DFT (r2SCAN) run on Lu3Ga4Al5 (space group P4/mmm, #123) finished: V/N = 17.9 Å³/atom
DFT (PBE) run on AgAlTe2 (space group I-42d) finished: V/N = 31.4 Å³/atom [experimental value: volume = 29.31 Å³/atom (diffraction)]
DFT (r2SCAN) run on Na2Ag2IrO4 (space group P42/m, #84) finished: V/N = 13.5 Å³/atom
DFT (r2SCAN) run on NaSc2Ti2O4 (space group P-3m1) finished: V/N = 11.7 Å³/atom
DFT (r2SCAN) run on MnFeCoGe2 (space group Pmma, #51) finished: V/N = 13.9 Å³/atom
r2SCAN+rVV10 run on ErCu2ScTe4 (space group P2/m, #10) finished: V/N = 26.6 Å³/atom
r2SCAN+D4 run on (SOBr2)(SO2Cl2) (space group P1) finished: V/N = 24.9 Å³/atom
r2SCAN+rVV10 run on Li4CaS3 (space group P-43m) finished: V/N = 21.6 Å³/atom
DFT (r2SCAN) run on Na2IrC2 (space group P-3m1, #164) finished: V/N = 19.0 Å³/atom
r2SCAN+rVV10 run on Cu5Ti2I13 (space group P1, #1) finished: V/N = 30.8 Å³/atom
r2SCAN+rVV10 run on PbSn2Br6 (space group R-3) finished: V/N = 35.5 Å³/atom
hybrid DFT (HSE06) run on HfI2 (space group Pmn21, #31) finished: V/N = 35.0 Å³/atom